Crystal & Symmetry & Method & Remark & Result & observed \\
\hline
tetragonal Y$_4$SiGeS$_2$ & I-4m2 & PET-OMat-S (machine-learned potential) & - & elastic modulus C$_{44}$ 33.73 GPa; Poisson's ratio from the Hill-averaged bulk and shear moduli 0.228; polycrystalline P-wave velocity 5.425 km s⁻¹; aggregate shear-wave velocity V$_S$ 3.219 km s⁻¹; Debye temperature from elastic wave velocities 371.9 K & - \\
tetragonal NiAu$_2$Zn & P4/mmm & MACE-MPA-0 (machine-learned potential) & - & elastic modulus C$_{44}$ 66.75 GPa; Poisson's ratio from the Hill-averaged bulk and shear moduli 0.361; polycrystalline P-wave velocity 3.687 km s⁻¹; aggregate shear-wave velocity V$_S$ 1.720 km s⁻¹; Debye temperature from elastic wave velocities 232.9 K & - \\
tetragonal Ni$_2$CuAl & P4/mmm & EAM (force field) & doubtful: it relaxed to a cell whose proportions differ from the given one's by over 8% & elastic modulus C$_{44}$ 48.58 GPa; Poisson's ratio from the Hill-averaged bulk and shear moduli 0.289; polycrystalline P-wave velocity 3.934 km s⁻¹; aggregate shear-wave velocity V$_S$ 2.144 km s⁻¹; Debye temperature from elastic wave velocities 307.1 K & - \\
tetragonal Rb$_4$GaBr$_5$ & I4 & PET-OMat-S (machine-learned potential) & - & elastic modulus C$_{44}$ 3.50 GPa; Poisson's ratio from the Hill-averaged bulk and shear moduli 0.283; polycrystalline P-wave velocity 2.426 km s⁻¹; aggregate shear-wave velocity V$_S$ 1.334 km s⁻¹; Debye temperature from elastic wave velocities 128.0 K & - \\
rhombohedral ZnIn$_2$SiO$_6$ & R3 & MACE-MPA-0 (machine-learned potential) & - & elastic modulus C$_{44}$ 39.93 GPa; Poisson's ratio from the Hill-averaged bulk and shear moduli 0.265; polycrystalline P-wave velocity 5.230 km s⁻¹; aggregate shear-wave velocity V$_S$ 2.955 km s⁻¹; Debye temperature from elastic wave velocities 439.1 K & - \\
tetragonal ordered W$_{0.5}$Mo$_{0.5}$Ru & I4/mmm & PET-OMAD-S (machine-learned potential) & - & elastic modulus C$_{44}$ 133.1 GPa; Poisson's ratio from the Hill-averaged bulk and shear moduli 0.344; polycrystalline P-wave velocity 5.648 km s⁻¹; aggregate shear-wave velocity V$_S$ 2.757 km s⁻¹; Debye temperature from elastic wave velocities 378.7 K & - \\
hexagonal Ti$_2$RuNiAl$_2$ & P-6m2 & SevenNet-l3i5 (machine-learned potential) & - & elastic modulus C$_{44}$ 18.02 GPa; Poisson's ratio from the Hill-averaged bulk and shear moduli 0.448; polycrystalline P-wave velocity 5.549 km s⁻¹; aggregate shear-wave velocity V$_S$ 1.711 km s⁻¹; Debye temperature from elastic wave velocities 238.4 K & - \\
hcp Ir & P63/mmc & PET-OMAD-S (machine-learned potential) & - & elastic modulus C$_{44}$ 127.1 GPa; Poisson's ratio from the Hill-averaged bulk and shear moduli 0.288; polycrystalline P-wave velocity 5.134 km s⁻¹; aggregate shear-wave velocity V$_S$ 2.802 km s⁻¹; Debye temperature from elastic wave velocities 385.7 K & Ir (Fm-3m): Poisson's ratio 0.26, longitudinal speed of sound 5.38 km/s (298 K), Debye temperature 420 K (calorimetric, limit T to 0 K); Ir (fcc, Fm-3m): transverse speed of sound 3050 m/s \\
rhombohedral Cd$_6$ZnS$_7$ & R3m & PET-OMat-S (machine-learned potential) & - & elastic modulus C$_{44}$ 15.98 GPa; Poisson's ratio from the Hill-averaged bulk and shear moduli 0.348; polycrystalline P-wave velocity 4.189 km s⁻¹; aggregate shear-wave velocity V$_S$ 2.025 km s⁻¹; Debye temperature from elastic wave velocities 230.8 K & - \\
tetragonal Pd$_3$AuZn$_4$ & P4/mmm & PET-MAD-S 1.6 (machine-learned potential) & - & elastic modulus C$_{44}$ 67.19 GPa; Poisson's ratio from the Hill-averaged bulk and shear moduli 0.390; polycrystalline P-wave velocity 3.835 km s⁻¹; aggregate shear-wave velocity V$_S$ 1.630 km s⁻¹; Debye temperature from elastic wave velocities 225.5 K & - \\
trigonal B$_4$NP$_3$ & P3m1 & GFN1-xTB (tight binding) & - & elastic modulus C$_{44}$ 120.8 GPa; Poisson's ratio from the Hill-averaged bulk and shear moduli 0.219; empirical-model Hv 20.26 GPa; polycrystalline P-wave velocity 11.21 km s⁻¹; aggregate shear-wave velocity V$_S$ 6.722 km s⁻¹; Debye temperature from elastic wave velocities 1011 K & - \\
trigonal Ru$_2$TaNbN$_4$ & P3m1 & SevenNet-l3i5 (machine-learned potential) & doubtful: it relaxed to a cell whose proportions differ from the given one's by over 8% & elastic modulus C$_{44}$ 13.18 GPa; Poisson's ratio from the Hill-averaged bulk and shear moduli 0.444; polycrystalline P-wave velocity 5.347 km s⁻¹; aggregate shear-wave velocity V$_S$ 1.693 km s⁻¹; Debye temperature from elastic wave velocities 246.8 K & - \\
Rb4MgP2 & R-3m & SevenNet-0 (machine-learned potential) & - & elastic modulus C$_{44}$ 5.01 GPa; Poisson's ratio from the Hill-averaged bulk and shear moduli 0.325; polycrystalline P-wave velocity 2.885 km s⁻¹; aggregate shear-wave velocity V$_S$ 1.469 km s⁻¹; Debye temperature from elastic wave velocities 140.6 K & - \\
Nb3Mo3N4 & P4mm & PET-OMat-S (machine-learned potential) & - & elastic modulus C$_{44}$ 95.86 GPa; Poisson's ratio from the Hill-averaged bulk and shear moduli 0.299; polycrystalline P-wave velocity 7.370 km s⁻¹; aggregate shear-wave velocity V$_S$ 3.943 km s⁻¹; Debye temperature from elastic wave velocities 574.9 K & - \\
trigonal HgZn$_5$Te$_6$ & P3m1 & PET-MAD-S 1.6+D3(BJ) (machine-learned potential) & - & elastic modulus C$_{44}$ 18.56 GPa; Poisson's ratio from the Hill-averaged bulk and shear moduli 0.302; polycrystalline P-wave velocity 3.531 km s⁻¹; aggregate shear-wave velocity V$_S$ 1.879 km s⁻¹; Debye temperature from elastic wave velocities 203.4 K & - \\
trigonal VReS3Se & P3m1 & HSE06+D3(BJ) & - & elastic modulus C$_{44}$ 39.54 GPa; Poisson's ratio from the Hill-averaged bulk and shear moduli 0.181 & - \\
rhombohedral B$_2$PBi & R3m & PET-OMAD-S (machine-learned potential) & - & elastic modulus C$_{44}$ 57.49 GPa; Poisson's ratio from the Hill-averaged bulk and shear moduli 0.262; polycrystalline P-wave velocity 5.400 km s⁻¹; aggregate shear-wave velocity V$_S$ 3.066 km s⁻¹; Debye temperature from elastic wave velocities 406.7 K & - \\
chalcopyrite BeGeP$_2$ & - & PET-OMAD-S (machine-learned potential) & - & elastic modulus C$_{44}$ 71.54 GPa; highest Gamma-point phonon wavenumber of the calculated cell 611.9 cm⁻¹; Poisson's ratio from the Hill-averaged bulk and shear moduli 0.226; polycrystalline P-wave velocity 6.862 km s⁻¹; aggregate shear-wave velocity V$_S$ 4.085 km s⁻¹; Debye temperature from elastic wave velocities 521.0 K & - \\
tetragonal YCu$_4$Al$_2$ & I4/mmm & PET-OMat-S (machine-learned potential) & - & elastic modulus C$_{44}$ 50.05 GPa; Poisson's ratio from the Hill-averaged bulk and shear moduli 0.278; polycrystalline P-wave velocity 5.348 km s⁻¹; aggregate shear-wave velocity V$_S$ 2.967 km s⁻¹; Debye temperature from elastic wave velocities 398.9 K & - \\
cubic ZrFeIrIn & F-43m & PBEsol & - & elastic modulus C$_{44}$ 106.8 GPa; Poisson's ratio from the Hill-averaged bulk and shear moduli 0.299; polycrystalline P-wave velocity 5.179 km s⁻¹; aggregate shear-wave velocity V$_S$ 2.774 km s⁻¹; Debye temperature from elastic wave velocities 367.0 K & - \\
cubic IrCuAl$_2$ & Fm-3m & PBEsol & - & elastic modulus C$_{44}$ 110.2 GPa; free-carrier plasma energy averaged over all directions 7.220 eV; ρ × λ (directional average) 8.407 10⁻¹⁶ Ω m²; Poisson's ratio from the Hill-averaged bulk and shear moduli 0.374 & - \\
InGa2Al2N5 & R3m & SevenNet-l3i5 (machine-learned potential) & - & elastic modulus C$_{44}$ 65.89 GPa; Poisson's ratio from the Hill-averaged bulk and shear moduli 0.284; empirical-model Hv 12.31 GPa; polycrystalline P-wave velocity 7.222 km s⁻¹; aggregate shear-wave velocity V$_S$ 3.964 km s⁻¹; Debye temperature from elastic wave velocities 572.9 K & - \\
tetragonal SrAuGe$_3$ & I4mm & PET-OMAD-S (machine-learned potential) & - & elastic modulus C$_{44}$ 28.88 GPa; Poisson's ratio from the Hill-averaged bulk and shear moduli 0.349; polycrystalline P-wave velocity 3.579 km s⁻¹; aggregate shear-wave velocity V$_S$ 1.725 km s⁻¹; Debye temperature from elastic wave velocities 208.5 K & - \\
hexagonal LuNiZn$_4$ & P-6m2 & MACE-MPA-0 (machine-learned potential) & - & elastic modulus C$_{44}$ 50.18 GPa; Poisson's ratio from the Hill-averaged bulk and shear moduli 0.261; polycrystalline P-wave velocity 4.305 km s⁻¹; aggregate shear-wave velocity V$_S$ 2.449 km s⁻¹; Debye temperature from elastic wave velocities 324.7 K & - \\